Calculated properties

| Formula | Symmetry | Case | measured | Method | Remark | Result |
|---|---|---|---|---|---|---|
| ordered In₀.₇₅Ga₀.₂₅P | P3m1, trigonal | uniaxial strain ∥ [1-100]: +1% | In0.75Ga0.25P (P63mc): band gap 1.6 eV (nanostructure, 10 K, photoluminescence assigned to band-to-band emission) | LAK | - | calculated smallest direct gap 1.078 eV |
| In₂GaAlP₂As₂ | Pm, monoclinic | - | - | PBE | - | hole mass (harmonic mean over directions) 0.122 m_e |
| GeSi₂O₆ | C2, monoclinic | - | - | vdW-DF2 | doubtful | hole mass (harmonic mean over directions) 3.443 m_e |
| Re₂MoO₉ | P4/mmm, tetragonal | uniaxial strain ∥ [110]: -2% | - | MACE-MPA-0 (machine-learned potential) | - | energy relative to the unstrained cell 3.357 meV/atom; uniaxial stress, positive in tension -3.871 GPa |
| TiMoN₂ | P-3m1, trigonal | - | - | PBEsol | doubtful: the k-mesh, or the interpolation on it, may be too coarse | density of states within about 0.2 eV of the Fermi level 0.269 states/eV per atom |
| rock salt MgSe | Fm-3m, cubic | - | - | PBEsol | - | volume 20 Å³/atom |
| CsAlBrF₂ | Imm2, orthorhombic | - | - | PBE | - | density 2.947 g/cm³; mean distance to the nearest neighbour 2.226 Å; lattice constant a 9.237 Å; lattice constant b 9.409 Å; lattice constant c 7.203 Å; mean distance from the Al site to its 4 nearest neighbours 2.290 Å |
| TiNb₅CN₅ | P3m1, trigonal | P = 8 GPa | - | r²SCAN | - | lattice constant a 3.084 Å; lattice constant c 15.14 Å; density 7.915 g/cm³; mean distance to the nearest neighbour 2.158 Å |
| Fe₂PtPd | P4/mmm, tetragonal | - | - | PBEsol | - | magnetic moment 1.6 μB/atom |
| ordered GaP₀.₅As₀.₅ | P3m1, trigonal | - | - | GFN1-xTB (tight binding) | - | volume 23 Å³/atom |
| Sc₂Ge₂Se₂S₃ | P3m1, trigonal | +1% biaxial strain parallel to (0001) | - | LDA (VWN) | doubtful: it includes the strain energy of another functional's geometry | energy relative to the unstrained cell 12.18 meV/atom |
| ZrNb₅CN₅ | P3m1, trigonal | uniaxial strain ∥ [11-20]: +1% | - | r²SCAN | - | density of states within about 0.4 eV of the Fermi level 0.263 states/eV per atom; energy relative to the unstrained cell 1.416 meV/atom; uniaxial stress, positive in tension 4.482 GPa |